Computed values

| compound | space group | case | method | remark | result | experiment |
|---|---|---|---|---|---|---|
| SrSnO3 (strontium stannate) | R-3c, #167 | - | evGW0@r²SCAN | - | computed widest gap near the Fermi level 3.941 eV; computed gap between filled and empty levels 3.941 eV | SrSnO3 (Pnma): band gap 3.88 eV (powder, optical absorption edge) |
| Br2HgO2Sr2 | C2/m, #12 | In dopant on a Hg site, sublattice concentration 1/4 | HISS | - | computed widest gap near the Fermi level 3.029 eV; computed gap between filled and empty levels 1.292 eV; net spin moment of the cell 1 μB; largest spin moment on one atom 0.202 μB | - |
| Co2Pt2Cu | Imm2 | (110) surface, 8.5 Å film | HSE06 | doubtful: it includes the strain energy of another functional's geometry | surface energy 1.34 J/m² | - |
| HfMoO4 | I4_1/amd, #141 | (110) facet, d_slab = 5.3 Å | HSE06 | - | mean distance to the nearest neighbour 2.071 Å; distance between the film's outermost nuclei 3.505 Å; shortest distance between two atoms 2.016 Å | - |
| Ga5AlAs2Sb4 | Cm | neutral Sb vacancy (site 4 of 4), 36-atom cell, from the pure elements | r²SCAN | doubtful | formation energy 2.76 eV | - |
| MgGeP2 (magnesium germanium phosphide) | I-42d, #122 | Ni dopant on a Ge site, sublattice concentration 1/8 | LDA | doubtful: it includes the strain energy of another functional's geometry | substitution energy 1.59 eV | - |
| AuCuInTi | F-43m, #216 | (110) facet, d_slab = 9.0 Å | r²SCAN | - | surface energy 1.22 J/m² | - |
| Al4As3GaP2 | Imm2, #44 | - | PBEsol | - | bulk modulus 77 GPa | - |
| CoGa2Zr | Cmcm, #63 | neutral N at an interstitial site, 32-atom supercell | HISS | - | density of states within about 0.4 eV of the Fermi level 0.327 states/eV per atom | - |
| Pd13Pt2Au18 | P1 | middle pair | PBEsol | - | shortest distance between the two Pt atoms 4.707 Å | - |
| CdS (cadmium sulfide) | R3m, #160 | Bi dopant on a S site (site 3 of 3), sublattice concentration 1/12 | LDA | doubtful: the moment doesn't fit the electron count, so bands are partly filled on this k-mesh | net spin moment of the cell 0.592 μB; largest spin moment on one atom 0.120 μB | - |
| AsNb5Te2 | Cm, #8 | small pair separation | r²SCAN | - | lattice constant a 9.789 Å; lattice constant b 10.77 Å; lattice constant c 7.745 Å; shortest distance between the two As atoms 2.462 Å | - |
| AsGa7Sb6 | Imm2, #44 | Sn dopant on a Sb site (site 3 of 3), sublattice concentration 1/12 | SCAN+rVV10 | doubtful: it includes the strain energy of another functional's geometry | substitution energy 0.56 eV | - |
| RbAu2PSe4 | I222 | (010) surface, 16.0 Å film | HSE06 | - | ionization energy 5.77 eV | - |
| Cd3Se2Te2Zn | Amm2, #38 | neutral Se vacancy (next to 2 Cd and 2 Zn), 32-atom supercell, referenced to the pure elements | r²SCAN+D3(BJ) | doubtful: it includes the strain energy of another functional's geometry | formation energy 3.28 eV | - |
| K2Na2O4Th | C2/m, #12 | Ca dopant on a K site, sublattice concentration 1/6 | r²SCAN | - | lattice constant a 12.41 Å; lattice constant b 3.687 Å; lattice constant c 8.822 Å; mean distance from the doped site to its 5 nearest neighbours 2.560 Å; change in volume per atom -1.563 % | - |